DFT results

ordered Zn0.5Hg0.5Se0.75Te0.25 [Pm], uniaxially strained by +2.4% along [100] by Stillinger-Weber (force field) => atomic volume 27 A^3/atom
1T-titanium ditelluride [P-3m1] by PBE+D3(BJ) => atomic volume 25 A^3/atom; vs experiment: volume = 26.76 Å³/atom (diffraction)